| crystal | symmetry | system | functional | result | observed |
|---|---|---|---|---|---|
| delta-Pd2Al3 | P-3m1, no. 164 | - | PET-OMat-S (machine-learned potential) | V/N 16.3 Å³ per atom | - |
| Y2NiMg | P4/mmm, no. 123 | using the Y2NiZn cell parameters | HSE06 | calculated band-gap energy 0.00 eV | - |
| MgCdZn3S5 | R3m, no. 160 | - | MACE-MPA-0+D3(BJ) (machine-learned potential) | lowest optical phonon frequency at Γ (imaginary shown as negative) 29.86 cm^-1 | - |
| ZrS | P4/nmm | - | PBEsol | V/N 17.3 Å³ per atom | volume 19.88 Å³/atom (diffraction) |
| HfMoSe4 | C2/m | - | r²SCAN | calculated band-gap energy 0.00 eV | - |
| LiCa2PO | P4/mmm | - | r2SCAN+D3(BJ) | ΔHf -2.00 eV per atom | - |
| Ti3RuCd2 | P4/mmm | - | r²SCAN | ΔHf -0.25 eV per atom | - |
| AlB3N3P | R3m, no. 160 | - | GFN1-xTB (tight binding) | compression modulus 207 GPa | - |